Computed values

Within PET-OMAD-S (machine-learned potential), LaGa$_{3}$Al [I4mm, No. 107] (remark: doubtful: it relaxed to a cell whose proportions differ from the given one's by over 8%) is found to have an elastic constant C$_{11}$ of 67.89 GPa, an elastic constant C$_{12}$ of 82.10 GPa, an elastic constant C$_{13}$ of 36.73 GPa, an elastic constant C$_{33}$ of 127.7 GPa and an elastic constant C$_{44}$ of -0.50 GPa. Au$_{3}$SbSe$_{4}$ [I-42m, No. 121] was studied in PBEsol, where its DOS near E$_{F}$ (about ±0.2 eV) equals 0.436 states/eV per atom, its polycrystalline shear modulus in the Voigt-Reuss-Hill approximation equals 11.05 GPa, its aggregate Young's modulus Y (VRH) equals 31.44 GPa, its elastic constant C$_{11}$ equals 76.99 GPa, its elastic constant C$_{12}$ equals 63.76 GPa and its elastic constant C$_{13}$ equals 63.41 GPa. alpha-gallium nitride was studied in PET-OMAD-S (machine-learned potential), where its bulk modulus B equals 182 GPa. Experimentally, GaN (P63mc) has a bulk modulus of 187 GPa (wurtzite, bulk material, high-pressure X-ray diffraction). Within MACE-MPA-0 (machine-learned potential), LiLa$_{2}$AuO$_{2}$Te$_{2}$ [P-4m2, No. 115] is found to have an elastic constant C$_{44}$ of 19.76 GPa, a Poisson's ratio ν$_{H}$ in the Hill approximation of 0.322, a polycrystalline longitudinal sound velocity of 3.583 km/s, a transverse sound velocity v$_{t}$ of the polycrystalline aggregate of 1.838 km/s and a Debye temperature derived from elastic moduli of 219.3 K. W$_{2}$ZnS$_{4}$ [Fd-3m, No. 227] was studied in r2SCAN, where its minimum optical phonon frequency ω$_{min}$ at the Γ point (imaginary modes negative) equals -325.9 cm-1. Within mTASK, Mg$_{2}$TaN$_{3}$ [C2/c, No. 15] is found to have a m$_{e}$* of 0.63 m₀. Within WC, MoIr$_{2}$Al [P4/mmm, No. 123] (on the lattice of MoNi2Al) is found to have a DOS near E$_{F}$ (about ±0.2 eV) of 0.328 states/eV per atom and a ⟨v$_{F}$⟩ of 6.615 10⁵ m/s. MoWReS$_{5}$Te [Cm, No. 8] was studied in r2SCAN+D3(BJ), where its Mo–neighbour distance averaged over the 6 closest atoms equals 2.467 Å and its W–neighbour distance averaged over the 6 closest atoms equals 2.410 Å. Within PBEsol, K$_{2}$AcScSe$_{4}$ [P2/m, No. 10] is found to have a volume per atom of 29.5 Å3/atom. PbZrO$_{3}$ (PZO) [P2$_{1}$/m, No. 11] was studied in r2SCAN, where its unit-cell parameter a equals 5.632 Å, its b-axis lattice constant equals 3.485 Å, its unit-cell parameter c equals 7.169 Å, its calculated density equals 8.228 g/cm³, its mean nearest-neighbour distance equals 2.124 Å and its conventional-cell β equals 96.39 degrees. Experimentally, PbZrO3 (Pbam) has a density of 8.3 g/cm³. Within TPSS, SrIrGe3 [Fmm2] is found to have a computed energy band gap of 0.00 eV. Sn$_{3}$As$_{2}$SeS$_{5}$ [P1, No. 1] (-1% biaxial strain in the (010) plane) was studied in PBEsol, where its unit-cell parameter a equals 6.476 Å, its b-axis lattice constant equals 6.867 Å, its unit-cell parameter c equals 6.961 Å, its calculated density equals 4.539 g/cm³, its mean nearest-neighbour distance equals 2.454 Å and its smallest first-neighbour distance of arsenic equals 2.275 Å. RbZnSb [P-6m2] was studied in PBEsol, where its m$_{e}$* equals 0.05 m₀. Within PBEsol, cubic strontium fluoride [Fm-3m, No. 225] (+1.5% shear strain between [001] and [110]) (remark: without LO-TO splitting) is found to have an ω$_{max}$(Γ) of 287 cm-1. Experiment gives unstrained SrF2 (fluorite, Fm-3m) a highest zone-centre phonon of 383 cm⁻¹ (300 K). Within HISS, ordered In$_{0.5}$Ga$_{0.5}$N [Pmn2$_{1}$, No. 31] is found to have a computed energy band gap of 2.27 eV. Measurements on In0.5Ga0.5N (alloy, wurtzite, P63mc) find a band gap of 1.75 eV (film, 295 K, optical absorption). Within HSE06, ZnHfN2 [P3m1] (at 15 GPa) is found to have a computed minimum direct energy gap of 4.236 eV. Within r2SCAN, cubic aluminum arsenide (-1.5% uniaxial strain along [110]) is found to have a volume per atom of 22.7 Å3/atom. Measurements on unstrained AlAs (F-43m) find a volume of 22.67 Å³/atom (diffraction). Within WC, TiIn$_{6}$ [Fm-3m, No. 225] is found to have a DOS near E$_{F}$ (about ±0.2 eV) of 0.624 states/eV per atom. Bi$_{3}$SbS$_{4}$Br$_{4}$ [P1, No. 1] (-1.2% biaxial strain in the (100) plane) was studied in SevenNet-0+D3(BJ) (machine-learned potential), where its minimum optical phonon frequency ω$_{min}$ at the Γ point (imaginary modes negative) equals 32.64 cm-1. Within SCAN+rVV10, V$_{2}$Pd [Fmmm, No. 69] is found to have a volume per atom of 13.5 Å3/atom. Within r2SCAN, Rb$_{2}$Li$_{2}$PbO$_{4}$ [C2/m, No. 12] is found to have a unit-cell parameter a of 12.33 Å, a b-axis lattice constant of 3.431 Å, a unit-cell parameter c of 6.503 Å, a calculated density of 5.827 g/cm³, a mean nearest-neighbour distance of 2.199 Å and a conventional-cell β of 109.2 degrees. La$_{3}$CoAl$_{3}$Si$_{2}$ [P-62m, No. 189] was studied in PET-OMat-S (machine-learned potential) (remark: without LO-TO splitting), where its ω$_{max}$(Γ) equals 294 cm-1. Ag2CdSiS3Te [Cm] was studied in LDA (remark: doubtful: it includes the strain energy of another functional's geometry), where its E$_{f}$ equals -0.36 eV/atom. BaLuCu2Ge2 [P-3m1] was studied in HSE12+SOC, where its DOS near E$_{F}$ (about ±0.2 eV) equals 0.302 states/eV per atom.